CSe2 in Pbcn, No. 60, 3 GPa; rVV10; calculated band-gap energy 1.08 eV
BaAg2AlS4 in I-42m, No. 121; PET-MAD-S 1.6 (machine-learned potential); lowest zone-center optical phonon frequency (negative if imaginary) 28.29 cm-1
Hg3Cu7 in C2/m, No. 12, under uniaxial strain of -1.5% in the [001] direction; r2SCAN (remark: doubtful); elastic strain energy 1.238 meV atom⁻¹
NaNbSe2 in P-6m2, No. 187; r2SCAN; atomic volume 20.6 Å^3/atom [experiment: NaNbSe2 (P63/mmc): volume 20.10 Å³/atom (diffraction)]